Simulation summary

* Mg3O2Se (Cmcm): r²SCAN+rVV10 volume 14.7 Å³/atom
* orthorhombic MnNa4O4 (Cmcm): r²SCAN+U volume 13.6 Å³/atom
* hexagonal Ni2SbV (P63/mmc): DFT (r2SCAN) volume 14.3 Å³/atom
* triclinic AlIrS5Sr2 (P-1): DFT (r2SCAN) volume 24.9 Å³/atom
* Co2MnWO6 (R3): r²SCAN+U volume 11.0 Å³/atom
* cubic Bi3O4 (Fm-3m): r²SCAN+rVV10 volume 20.4 Å³/atom
* orthorhombic CuNiSi2 (Immm): DFT (r2SCAN) volume 12.6 Å³/atom
* rhombohedral Ba3Ni2O9Se (R3m): r²SCAN+U volume 13.3 Å³/atom
* tetragonal Ba2FeMnNiO10Sm2Zn (P-4m2): r²SCANh volume 13.0 Å³/atom
* orthorhombic CrIn2O5 (Pnma): r²SCAN+U volume 11.5 Å³/atom
* orthorhombic Ca2Si (Pnma): DFT (r2SCAN) volume 27.5 Å³/atom
* orthorhombic FeI3Tl (Pnma): r²SCAN+U+rVV10 volume 33.7 Å³/atom; vs lab value: volume = 33.77 Å³/atom (diffraction)